{"compound": "ZrAgSi2", "space_group": "P4/nmm", "method": "LAK", "D(E) averaged from about 0.2 eV below to about 0.2 eV above E_F [states/eV per atom]": 0.404}
{"compound": "tetragonal AgAu₂InBi₂", "space_group": "No. 115", "system": "at the lattice parameters of AgAu₂InSb₂", "method": "HSE", "D(E) averaged from about 0.2 eV below to about 0.2 eV above E_F [states/eV per atom]": 0.259}
{"compound": "SrCaCo4C4", "space_group": "I422", "system": "on the lattice of SrCaCo4N4", "method": "r2SCAN+rVV10", "D(E) averaged from about 0.2 eV below to about 0.2 eV above E_F [states/eV per atom]": 0.489}
{"compound": "cubic NpAl₃", "space_group": "No. 221", "system": "uniaxial strain ε = +4.5% along [110]", "method": "LDA+SOC", "remark": "not the ground state", "D(E) averaged from about 0.2 eV below to about 0.2 eV above E_F [states/eV per atom]": 1.401, "highest spin magnetic moment among all atomic sites [μB]": 2.921, "maximum on-site orbital magnetic moment (absolute value) [μB]": 3.064, "measured": "unstrained NpAl3 (Pm-3m): ordered moment = 1.3 μB (polycrystal, for Np, neutron diffraction and 237Np Mössbauer spectroscopy)"}
{"compound": "tetragonal Ag₂Ir₅", "space_group": "No. 139", "system": "at the lattice parameters of Ag₂Cu₅", "method": "HSE", "D(E) averaged from about 0.2 eV below to about 0.2 eV above E_F [states/eV per atom]": 0.551}
{"compound": "tetragonal Sr₂LaSnO", "space_group": "No. 123", "method": "GGA-PBEsol", "D(E) averaged from about 0.2 eV below to about 0.2 eV above E_F [states/eV per atom]": 0.477, "G_VRH [GPa]": 38.66, "Young's modulus (Voigt–Reuss–Hill average) [GPa]": 94.95, "elastic modulus C11 [GPa]": 105.8, "elastic modulus C12 [GPa]": 27.93, "elastic modulus C13 [GPa]": 34.40}
{"compound": "Ti2CrZn", "space_group": "P4/mmm", "method": "HSE", "D(E) averaged from about 0.2 eV below to about 0.2 eV above E_F [states/eV per atom]": 0.566, "average Fermi velocity [10⁵ m/s]": 3.449}
{"compound": "BaYMn4P4", "space_group": "P4/mmm", "system": "at 1.5 GPa", "method": "GGA-PBEsol", "D(E) averaged from about 0.2 eV below to about 0.2 eV above E_F [states/eV per atom]": 0.764, "spin polarization near the Fermi level [%]": -29.20, "highest spin magnetic moment among all atomic sites [μB]": 1.314, "MAE per atom (> 0 for easy axis) [meV atom⁻¹]": 0.086, "magnetocrystalline anisotropy energy per unit volume (positive values favor an easy axis) [MJ/m³]": 0.874, "orbital moment m_orb of the most strongly magnetic element [μB]": 0.013}